D022 niobium trialuminide in #139 | r²SCAN (remark: doubtful) | basal-plane ρ_e-ph at 300 K: 22.46 μΩ cm | phonon-limited electrical resistivity ρ_c at 300 K: 20.52 μΩ cm | electron-phonon coupling parameter: 0.067 | electron mean free path at 300 K: 49.42 nm
body-centered cubic elemental tantalum, +1% biaxial strain parallel to (001) | GGA-PBEsol | basal-plane ρ_e-ph at 300 K: 13.23 μΩ cm | phonon-limited electrical resistivity ρ_c at 300 K: 12.58 μΩ cm | electron-phonon coupling parameter: 0.959 | electron mean free path at 300 K: 3.581 nm [measured: unstrained Ta (Im-3m): electron–phonon coupling constant 0.73 (tunnelling); unstrained Ta (bcc, Im-3m): resistivity 13.1 μΩ cm, resistivity 12.45 μΩ cm (298 K)]
rutile-type ruthenia, uniaxial [001] strain of -1% | GGA-PBEsol | basal-plane ρ_e-ph at 300 K: 47.27 μΩ cm | phonon-limited electrical resistivity ρ_c at 300 K: 48.49 μΩ cm | electron-phonon coupling parameter: 1.524 | electron mean free path at 300 K: 4.184 nm [measured: unstrained RuO2 (P42/mnm): resistivity 35 μΩ cm, resistivity 36 μΩ cm (along c, 295 K, AC four-probe)]
hexagonal titanium diboride | r²SCAN | basal-plane ρ_e-ph at 300 K: 6.397 μΩ cm | phonon-limited electrical resistivity ρ_c at 300 K: 8.086 μΩ cm | electron-phonon coupling parameter: 0.126 | electron mean free path at 300 K: 37.46 nm [measured: resistivity 6.6 μΩ cm (single crystal, 298 K, four-point ac impedance), resistivity 6.5 μΩ cm (single crystal, along c, 293 K)]
CaCuO2 in #123 | r²SCAN | basal-plane ρ_e-ph at 300 K: 4.339 μΩ cm | phonon-limited electrical resistivity ρ_c at 300 K: 260.0 μΩ cm | electron-phonon coupling parameter: 0.112 | electron mean free path at 300 K: 31.04 nm
gamma-molybdenum monocarbide in #187 | GGA-PBEsol | basal-plane ρ_e-ph at 300 K: 7.248 μΩ cm | phonon-limited electrical resistivity ρ_c at 300 K: 8.655 μΩ cm | electron-phonon coupling parameter: 0.174 | electron mean free path at 300 K: 23.26 nm [measured: MoC (hexagonal): resistivity 50 μΩ cm; MoC (phase not stated): electron–phonon coupling constant 0.67]
hexagonal close-packed rhenium, 10 GPa | r²SCAN | basal-plane ρ_e-ph at 300 K: 14.43 μΩ cm | phonon-limited electrical resistivity ρ_c at 300 K: 10.30 μΩ cm | electron-phonon coupling parameter: 0.738 | electron mean free path at 300 K: 5.529 nm [measured: Re (P63/mmc) at ambient pressure: resistivity 17.5 μΩ cm (single crystal, in the basal plane, 275 K), electron–phonon coupling constant 0.46 (by McMillan's formula, McMillan formula from Tc and Debye temperature); Re (hcp, P63/mmc) at ambient pressure: resistivity 17.63 μΩ cm (single crystal, along c, 300 K)]
copper, +3% uniaxial deformation along [111], cell otherwise fixed | r²SCAN | basal-plane ρ_e-ph at 300 K: 1.840 μΩ cm | phonon-limited electrical resistivity ρ_c at 300 K: 1.941 μΩ cm | electron-phonon coupling parameter: 0.136 | electron mean free path at 300 K: 36.99 nm [measured: unstrained Cu (Fm-3m): resistivity 1.678 μΩ cm (polycrystal, 293 K, handbook value), resistivity 1.72 μΩ cm (OFHC copper), electron–phonon coupling constant 0.13 (average over Fermi surface)]